Computed values

According to PBEsol, GaSb (#221) has a formation energy of 0.10 eV/atom. Experimentally, GaSb (F-43m) has a formation enthalpy of -41.9 kJ/mol.
At the PBE level, ordered In0.5Ga0.5Bi (#156) shows a formation energy of 0.02 eV/atom.
At the PBEsol level, VNbS4 (Cmmm) shows a formation energy of -0.90 eV/atom.
At the r2SCAN level, TiSnBa2O6 (#25) shows a formation energy of -2.94 eV/atom.